Simulation summary

SevenNet-0 (machine-learned potential) predicts that ordered Ga0.5Al0.5P (space group Cm) (uniaxial strain ∥ [010]: -0.75%) has a cell volume per atom of 20.8 Å^3/atom.
rev-vdW-DF2 predicts that AlBP2 (space group Amm2) has a cell volume per atom of 19.1 Å^3/atom.
r2SCAN+rVV10 predicts that ordered W0.25Mo0.75S2 (space group Pmm2) (biaxial ε∥ = +1%, (010) plane) has a cell volume per atom of 18.4 Å^3/atom.
BLYP predicts that PdFe (space group P-6m2) has a magnetization M of 1.60 μ_B/atom. When Fe0.5Pd0.5 (alloy, Fm-3m) is measured, the saturation moment per atom is 1.586 μB.
optB88-vdW predicts that IrAuAg2 (space group Pmm2) has a cell volume per atom of 16.8 Å^3/atom.
r2SCAN predicts that La2YLuO6 (space group P3m1) has a cell volume per atom of 14.6 Å^3/atom.
PBEsol predicts that AgCu4NiSn2 (space group Amm2) (biaxial ε∥ = +1%, (100) plane) has a unit cell dimension a of 4.308 Å, a unit-cell edge length b of 5.572 Å, a length of lattice vector c of 9.644 Å, a ρ of 9.442 g/cc, an average nearest-neighbor distance ⟨dNN⟩ of 2.628 Å and a shortest Ni–X distance (X in the first shell) of 2.640 Å.
PET-OMat-S (machine-learned potential) predicts that ZnFe2Se4 (space group Fd-3m) (remark: not the ground state) has a lowest ω_opt(Γ) (< 0 if imaginary) of -29.71 cm⁻¹.
PBE gives a sheet of Hf2ZrS2Se4 (-1% biaxial strain in its plane) a total energy per atom referenced to zero strain of 2.167 meV per atom and an avg. in-plane σ2D (tension > 0) of -0.878 N/m.
PBE gives TaNb2CP2 (space group Cm) a cell volume per atom of 14.7 Å^3/atom.
PBE+D3(BJ) predicts that HfSn3S2Se6 (space group P3m1) has a Voigt–Reuss–Hill shear modulus of 21.66 GPa, an E_Hill of 53.87 GPa, an elastic stiffness coefficient c11 of 113.5 GPa, an elastic stiffness coefficient c12 of 28.32 GPa and an elastic stiffness coefficient c13 of 13.80 GPa.
RPBE gives Zr3N4 (space group I-43d) (remark: doubtful: it includes the strain energy of another functional's geometry) an E_form of -1.45 eV per atom.
SevenNet-l3i5 (machine-learned potential) predicts that AsNbO4 (space group Cmmm) has an E_form of -1.77 eV per atom.
PBE gives Ba3NiAgHg9 (space group Pmm2) a cell volume per atom of 28.6 Å^3/atom.
HSE06@PBE gives ordered In2Si0.5Ge1.5O7 (space group R-3m) a calculated band-gap energy of 2.75 eV.
PBE predicts that Zn7S2Se5 (space group R3m) (uniaxial strain ∥ [0001]: +0.75%) has an average Poisson strain of -0.173 %.
LDA gives ZrPtSi2 (space group Pmma) (constrained to the TiPtSi2 lattice) an average nearest-neighbor distance ⟨dNN⟩ of 2.566 Å and an average distance from the Zr site to its 12 nearest neighbors of 2.707 Å.
LDA gives Na4Rh2HgSi (space group R3m) a cell volume per atom of 16.8 Å^3/atom.
LAK gives CsAlO2 (space group Fd-3m) a Voigt–Reuss–Hill shear modulus of 55.55 GPa, an E_Hill of 141.7 GPa, an elastic stiffness coefficient c11 of 142.7 GPa, an elastic stiffness coefficient c12 of 86.53 GPa and an elastic stiffness coefficient c44 of 87.51 GPa.
GLLB-SC predicts that HfTi2SiO8 (space group Pm) (-1.5% uniaxial strain along [010]) has a calculated band-gap energy of 3.73 eV.
PET-OMat-S+D3(BJ) (machine-learned potential) gives matlockite-type BiOCl a lowest ω_opt(Γ) (< 0 if imaginary) of 72.14 cm⁻¹.
PET-OMat-S (machine-learned potential) gives tetragonal SrSnO3 (space group I4/mcm) a cell volume per atom of 13.8 Å^3/atom. In experiments on SrSnO3 (Pnma), the volume is 13.07 Å³/atom (diffraction).
SevenNet-0 (machine-learned potential) predicts that Li2NbOsSe6 (space group R3) has a Voigt–Reuss–Hill shear modulus of 11.29 GPa, an E_Hill of 31.33 GPa, an elastic stiffness coefficient c11 of 74.24 GPa, an elastic stiffness coefficient c12 of 30.93 GPa, an elastic stiffness coefficient c13 of 35.56 GPa and an elastic stiffness coefficient c33 of 65.63 GPa.
PBEsol predicts that ordered Hf0.5Zr0.5O2 (space group I41/a) (biaxial ε∥ = +4.5%, (001) plane) (remark: doubtful) has a lowest ω_opt(Γ) (< 0 if imaginary) of -93.36 cm⁻¹.
r2SCAN gives Y2Au2MgSn (space group P3m1) a density of states within about 0.2 eV of the Fermi energy of 0.645 states/eV per atom.
PBE gives ordered Mg0.5Zn0.5Te (space group P-4m2) an E_form of -0.66 eV per atom.
rev-vdW-DF2 gives Sc2Ge2Te5 (space group P-3m1) (biaxial ε∥ = -2.4%, (0001) plane) a total energy per atom referenced to zero strain of 9.237 meV per atom and a mean in-plane normal stress in the tension-positive convention of -2.183 GPa.
PBE gives ZrNbN2 (space group P-6m2) (-3% biaxial strain in the (0001) plane) a strain along the (0001) plane normal of 1.529 %.
PET-OMat-S (machine-learned potential) predicts that TiNbW2Co8 (space group P3m1) (biaxial ε∥ = +2.25%, (11-20) plane) has a total energy per atom referenced to zero strain of 13.78 meV per atom and a mean in-plane normal stress in the tension-positive convention of 7.534 GPa.
PBEsol predicts that ordered In0.25Ga0.375Al0.375N (space group Pm) (biaxial ε∥ = -1.5%, (001) plane) has a unit cell dimension a of 5.516 Å, a unit-cell edge length b of 3.185 Å, a length of lattice vector c of 10.69 Å, a ρ of 5.587 g/cc, an average nearest-neighbor distance ⟨dNN⟩ of 1.926 Å and a shortest N–X distance (X in the first shell) of 1.862 Å.
PBE gives ordered CuIn0.5Al0.5O2 (space group P-3m1) (remark: without LO-TO splitting) a top zone-centre optical mode of 719 cm⁻¹.
MACE-MPA-0+D3(BJ) (machine-learned potential) predicts that ordered In0.5Ga0.5AlS3 (space group R3) has a bulk elastic modulus of 96 GPa.